1. SnIr2Hf2Te (P-4m2): r²SCAN+rVV10 volume 21 Å³ per atom
2. AlNb8Sb5 (I422): r²SCAN volume 20 Å³ per atom
3. LiCs7Ge8 (Pa-3): r²SCAN volume 39 Å³ per atom
4. Sr2Pa2O7 (Fd-3m): r²SCAN+rVV10 volume 16 Å³ per atom
5. Sc8Si4S5 (C2/m): r²SCAN volume 21 Å³ per atom
6. Ir3Cu (P63/mmc), no spin: r²SCAN volume 14 Å³ per atom
7. wolframite-type scandium orthoniobate (P2/c): r²SCAN+rVV10 volume 12 Å³ per atom
8. ThAl2La6BaN6 (Amm2): r²SCAN volume 21 Å³ per atom
9. Hf2KGeTe2 (P6_3/mmc): r²SCAN+rVV10 volume 26 Å³ per atom
10. ZnKP (P6_3/mmc): r²SCAN volume 24 Å³ per atom [experiment: volume 24.48 Å³/atom (diffraction)]
11. ScNb3O6 (P6322): r²SCAN0 volume 12 Å³ per atom
12. Zr9C3As4N3 (R3m): r²SCAN volume 15 Å³ per atom